Simulation summary

HSE06 run on Cu2B2O3I2 (C2, monoclinic) finished: calculated smallest valence-to-conduction band separation at the same k-point = 3.16 eV, calculated band gap with SOC = 3.02 eV
HSE06 run on KLi2TaSi4O12 (C2, monoclinic) finished: calculated smallest valence-to-conduction band separation at the same k-point = 6.51 eV
HSE06 run on KYZrO4 (P-42_1m, tetragonal) finished: calculated smallest valence-to-conduction band separation at the same k-point = 5.12 eV
HSE06 run on calcium selenide (CaSe) (P6_3/mmc, hexagonal) finished: calculated smallest valence-to-conduction band separation at the same k-point = 3.52 eV, calculated band gap with SOC = 3.06 eV [measured: CaSe (NaCl structure, Fm-3m): smallest direct gap = 4.9 eV (2 K, at X), band gap = 3.85 eV (2 K, indirect, X-Gamma)]
HSE06 run on Ca4Cd2As2Te3 (P-3m1) finished: calculated smallest valence-to-conduction band separation at the same k-point = 1.54 eV, calculated band gap with SOC = 1.34 eV
HSE06 run on Ba6Sc2Ti4O17 (P63/mmc) finished: calculated smallest valence-to-conduction band separation at the same k-point = 4.28 eV, calculated band gap with SOC = 4.28 eV, density = 5.37 g/cc, E_hull (compound itself excluded from the hull) = -20 meV per atom
HSE06 run on NdYBI8 (C2, monoclinic) (remark: 4f levels left out) finished: calculated smallest valence-to-conduction band separation at the same k-point = 3.43 eV, calculated band gap with SOC = 3.27 eV
HSE06 run on Li3Cu3Zn2Al6SeS13 (P1) finished: calculated smallest valence-to-conduction band separation at the same k-point = 3.12 eV, density = 3.05 g/cc
HSE06 run on Cs6Cu12ScTi2Mo2ReTe8Se12S4 (C2, monoclinic) finished: calculated smallest valence-to-conduction band separation at the same k-point = 0.74 eV, calculated band gap with SOC = 0.69 eV
HSE06 run on Zn3BeSe4 (P-43m, cubic) finished: calculated smallest valence-to-conduction band separation at the same k-point = 2.99 eV, calculated band gap with SOC = 2.85 eV
HSE06 run on dicalcium cuprate (Ca2CuO3) (Immm, orthorhombic) finished: calculated smallest valence-to-conduction band separation at the same k-point = 3.69 eV, density = 4.25 g/cc, E_hull (compound itself excluded from the hull) = 3 meV per atom [measured: density = 4.28 g/cm³ (single crystal, directly measured density)]
HSE06 run on Y4AlO6(AsO4) (Cc, monoclinic) finished: calculated smallest valence-to-conduction band separation at the same k-point = 5.46 eV, calculated band gap with SOC = 5.44 eV
r2SCAN+U+rVV10 run on V2Si2O8(OH)2·H2O (P21212) finished: calculated smallest valence-to-conduction band separation at the same k-point = 2.88 eV
HSE06 run on Gd8Lu4Al17Si3O45N3 (P1, triclinic) finished: calculated smallest valence-to-conduction band separation at the same k-point = 4.89 eV, calculated band gap with SOC = 4.88 eV
HSE06 run on kyanite (Al2SiO5) (P-1) finished: calculated smallest valence-to-conduction band separation at the same k-point = 7.82 eV [measured: band gap = 9.4 eV (kyanite, 300 K, normal-incidence specular reflectance)]
HSE06 run on Ca2HfTiO6 (P2_1/c, monoclinic) finished: calculated smallest valence-to-conduction band separation at the same k-point = 4.64 eV
HSE06 run on stillwellite-type BaBAsO5 finished: calculated smallest valence-to-conduction band separation at the same k-point = 5.81 eV, calculated band gap with SOC = 5.81 eV
HSE06 run on silver(I) chloride (AgCl) (P6_3/mmc, hexagonal) finished: calculated smallest valence-to-conduction band separation at the same k-point = 2.81 eV [measured: AgCl (Fm-3m): smallest direct gap = 5.1 eV (roughly, at an unstated temperature, from the absorption edge)]
r2SCANh run on AgCuAl2S4 (I-42m, tetragonal) finished: calculated smallest valence-to-conduction band separation at the same k-point = 2.55 eV, calculated band gap with SOC = 2.53 eV, density = 3.72 g/cc, E_hull (compound itself excluded from the hull) = 40 meV per atom
HSE06 run on monoclinic germanium arsenide (C2/m, monoclinic) finished: calculated smallest valence-to-conduction band separation at the same k-point = 0.74 eV [measured: band gap = 0.8 eV (monoclinic layered, single crystal, 77 K, scanning tunnelling spectroscopy)]
HSE06 run on KGd3O2NI3 (C2/m, monoclinic) finished: calculated smallest valence-to-conduction band separation at the same k-point = 3.25 eV, calculated band gap with SOC = 3.05 eV
HSE06 run on ZnNiB2O5 (P-1) finished: calculated smallest valence-to-conduction band separation at the same k-point = 5.57 eV, density = 4.37 g/cc, E_hull (compound itself excluded from the hull) = 41 meV per atom
r2SCAN run on K5NaIn2NHS5 (P1) finished: calculated smallest valence-to-conduction band separation at the same k-point = 2.48 eV, calculated band gap with SOC = 2.44 eV
r2SCAN+U run on Ni2Al2O2(AsO3)(AsO4) (P21/m) finished: calculated smallest valence-to-conduction band separation at the same k-point = 3.39 eV, calculated band gap with SOC = 3.37 eV